DFT results

crystal	symmetry	case	method	remark	electron effective mass [electron masses]	measured
half-Heusler TiPdSn	-	-	GLLB-SC	-	0.70	-
ordered Sc₀.₅Ga₀.₅N	No. 166	under 8 GPa	TASK	-	0.49	-
3C-SiC	No. 216	ε = -3% along [001], all other strain components zero	DFT (PBEsol)	doubtful: the result may have an error that comes from the set-up or the analysis	0.29	unstrained SiC (3C, F-43m): electron mass = 0.32 m_e (conductivity)
cubic ZnS	-	-	GLLB-SC	-	0.20	electron mass = 0.2 m_e (infrared cyclotron resonance in pulsed fields)